First-principles data

r2SCAN predicts that Hf2NiGa3 in Cm has a bulk modulus of 141 GPa.

r2SCAN+U predicts that Al2CrF9 in P-3m1, trigonal has a bulk modulus of 132 GPa.

r2SCAN predicts that Hf4GaSnN2 in P-6m2, hexagonal has a bulk modulus of 166 GPa.

r2SCAN+rVV10 predicts that Y6PTe3S2 in C2/m, monoclinic has a bulk modulus of 80 GPa.

r2SCAN+rVV10 gives Ba2GaSbAs in P2_1/m, monoclinic a bulk modulus of 28 GPa.

r2SCAN+rVV10 predicts that NiPd3Se8 in C2/m, monoclinic has a bulk modulus of 63 GPa.

r2SCAN+rVV10 predicts that C2H9GeNO in Pnma, orthorhombic has a bulk modulus of 8 GPa.

r2SCAN+U predicts that Ba2VOF6 in Cc, monoclinic has a bulk modulus of 63 GPa.

r2SCAN predicts that Cu6GeMoS8 in P6_3mc, hexagonal has a bulk modulus of 67 GPa.

r2SCAN predicts that Au5Zn2Ga2 in C2/m, monoclinic has a bulk modulus of 93 GPa.

r2SCAN gives Ba3RhPd in P21/m a bulk modulus of 24 GPa.

r2SCAN gives Y4Ru3Pd in P4/mmm a bulk modulus of 114 GPa.

r2SCAN gives Pb3Ho2Sn3S12 in Pmc21 a bulk modulus of 56 GPa.

r2SCAN gives chalcopyrite CuFeS2 a bulk modulus of 84 GPa. Experimentally, it has a bulk modulus of 77 GPa (chalcopyrite, tetragonal, 300 K, high-pressure powder neutron diffraction).

r2SCAN predicts that SrCuScSe3 in P2_1/m, monoclinic has a bulk modulus of 55 GPa.

r2SCAN+rVV10 predicts that C7H3AgN2O6 in P2_1/c, monoclinic has a bulk modulus of 25 GPa.

r2SCAN gives Mg7Pd2Zn in P3m1, trigonal a bulk modulus of 55 GPa.

r2SCAN+rVV10 gives Ba2RhP in R3m, rhombohedral a bulk modulus of 23 GPa.

r2SCAN predicts that V2Mo8Al in C2/m, monoclinic has a bulk modulus of 239 GPa.

r2SCAN gives PN2H in P2/c, monoclinic a bulk modulus of 61 GPa.

r2SCAN predicts that SrSiTeO6 in P312 has a bulk modulus of 122 GPa.

r2SCAN gives Ca2PdAu in P4/mmm, tetragonal a bulk modulus of 58 GPa.

r2SCAN+rVV10 gives GaGe2Sb in I-42d, tetragonal a bulk modulus of 60 GPa.

r2SCAN predicts that ZnNi5Se8 in F-43m, cubic has a bulk modulus of 82 GPa.

r2SCAN+U gives weberite Na2NiCrF7 a bulk modulus of 68 GPa.

r2SCAN predicts that Y2Pd3Al in P63/mmc has a bulk modulus of 116 GPa.

r2SCAN gives Ba2GdO4 in I4/mmm, tetragonal a bulk modulus of 89 GPa.

r2SCAN gives Ca2Co2Ge2N in C2/m, monoclinic a bulk modulus of 83 GPa.

r2SCAN predicts that Ca2YGaO in P4/mmm, tetragonal has a bulk modulus of 70 GPa.

r2SCAN predicts that Mn2Pd9Au in P4/mmm has a bulk modulus of 166 GPa.

r2SCAN predicts that K2LiIrF6 in Fm-3m, cubic has a bulk modulus of 56 GPa.

r2SCAN predicts that YScPTe in R3m has a bulk modulus of 80 GPa.